PET-MAD-S 1.6 (machine-learned potential) predicts that Ta2VC3 [Immm] has a cell volume per atom of 10.4 Å³/atom. PBEsol predicts that LaSb5O12 [R-3m] has a cell volume per atom of 14.2 Å³/atom. Experiment gives it a volume of 13.96 Å³/atom (293 K, diffraction). PET-OMat-S (machine-learned potential) predicts that Pt2Ni2GeSi3 [Pm] (-1% uniaxial strain along [100]) has a cell volume per atom of 14.0 Å³/atom. PBEsol predicts that Hf2TiN2O [I4/mmm] has a calculated band gap E<sub>g</sub> of 0.00 eV.